Computed values

DFT (r2SCAN) predicts that HfSnO4 (space group Pmn2_1, #31) has a static dielectric constant of 22. r2SCAN+D3(BJ) predicts that Hf3S2Se2Te2 (space group P3m1, #156) has a lowest optical phonon at the zone centre (negative if imaginary) of 16.43 cm⁻¹. DFT (r2SCAN) predicts that Ca2NiPdIn4 (space group Amm2, #38) has a volume of 22 Å³ per atom. r2SCAN+rVV10 predicts that Hf2ZrS4Se2 (space group Cm, #8) has a volume of 24 Å³ per atom. hybrid DFT (HSE06) predicts that Ba2RuTlO6 (space group Fm-3m, #225) (on the lattice of Ba2RuAlO6) has a largest spin moment on one atom of 1.728 μB. DFT (PBEsol) gives ordered SrGaAlTe0.5S3.5 (space group Cm, #8) (+1.2% uniaxial strain along [100]) a lowest optical phonon at the zone centre (negative if imaginary) of 48.07 cm⁻¹, a mean electronic relative permittivity of 5.491 and a long-wavelength refractive index (mean over directions) of 2.343. DFT (PBEsol) predicts that KNbO3 (potassium metaniobate) (space group Amm2, #38) (+0.8% biaxial strain in the (010) plane) has an energy relative to the unstrained cell of 1.691 meV/atom and a mean in-plane stress, positive in tension of 2.597 GPa. DFT (PBEsol) predicts that Mn3CoSn8 (space group P422, #89) (remark: doubtful) has an elastic constant C13 of 50.55 GPa, an elastic constant C33 of 190.1 GPa, an elastic constant C44 of 43.17 GPa, a largest spin moment on one atom of 2.743 μB, a Poisson's ratio (Hill average) of 0.243 and a longitudinal speed of sound in a polycrystal of 4.428 km/s. SevenNet-0+D3(BJ) (machine-learned potential) predicts that B5P3Sb2 (space group R3m, #160) (+3% biaxial strain in the (0001) plane) has a volume of 15 Å³ per atom. DFT (r2SCAN) gives Sr4PbTe5 (space group I4/mmm, #139) an electron effective mass of 0.19 electron masses. DFT (r2SCAN) gives Ta2Ru (space group I4/mmm) a resistivity times mean free path, ρλ (in the basal plane) of 7.711 10⁻¹⁶ Ω m² and a resistivity times mean free path, ρλ (along c) of 11.72 10⁻¹⁶ Ω m². DFT (PBEsol) predicts that ordered Mg0.6Zn0.4O (space group C2/m, #12) has a lowest optical phonon at the zone centre (negative if imaginary) of 134.3 cm⁻¹, a mean lattice thermal conductivity at 300 K of 9.964 W/(m K) and a mean lattice thermal conductivity at 300 K with a single isotope of each element of 10.12 W/(m K). LDA+SOC predicts that Ti2Cd (space group I4/mmm, #139) (remark: without LO-TO splitting) has a highest zone-center phonon of 279 cm⁻¹. rVV10 predicts that HfTiSe4 (space group P2/m) (+2% biaxial strain in the (100) plane) has a volume of 25 Å³ per atom. MACE-MPA-0 (machine-learned potential) gives RuLiZn2 (space group P4/mmm, #123) an elastic constant C44 of 90.53 GPa, a Poisson's ratio (Hill average) of 0.309, a longitudinal speed of sound in a polycrystal of 4.952 km/s, a transverse speed of sound in a polycrystal of 2.605 km/s and an elastic Debye temperature of 362.6 K. hybrid DFT (HSE06) predicts that ordered CdSiP1.5Sb0.5 (space group C2, #5) has a formation energy of -0.2 eV per atom. DFT-LDA predicts that WOCl4 (tungsten tetrachloride oxide) (space group I4, #79) (-0.5% biaxial strain in the (001) plane) has a volume of 20 Å³ per atom. In the lab, unstrained WOCl4 (I4) shows a volume of 23.94 Å³/atom (diffraction). PBEsol+D3 predicts that zincblende magnesium selenide (+2.25% biaxial strain in the (111) plane) has a volume of 27 Å³ per atom. vdW-DF3-opt2 gives Mg4IrCu (space group I422, #97) a calculated band gap of 0.0 eV. PET-OMat-S (machine-learned potential) predicts that CuNbAl2 (space group P4/mmm, #123) has a bulk modulus of 134 GPa. RS-DDH gives Rb2KTlCl4 (space group P2/m, #10) (on the lattice of Rb2KTlBr4) a calculated band gap of 6.9 eV. AM05+SOC predicts that hexagonal iron monogermanide (-3% biaxial strain in the (10-10) plane) has a density of states within about 0.2 eV of the Fermi level of 0.905 states/eV per atom, a largest spin moment on one atom of 1.412 μB and a largest orbital moment on one atom, in size of 0.049 μB. In experiments on unstrained FeGe (hexagonal, P6/mmm), the ordered moment is 1.67 μB (for Fe, 4.2 K). DFT (r2SCAN) predicts that CuPt-ordered GaP0.5As0.5 (space group R3m, #160) has a formation energy of -0.5 eV per atom. DFT (PBEsol) gives Y2MnNi3Ge4 (space group C222, #21) a bulk modulus of 135 GPa.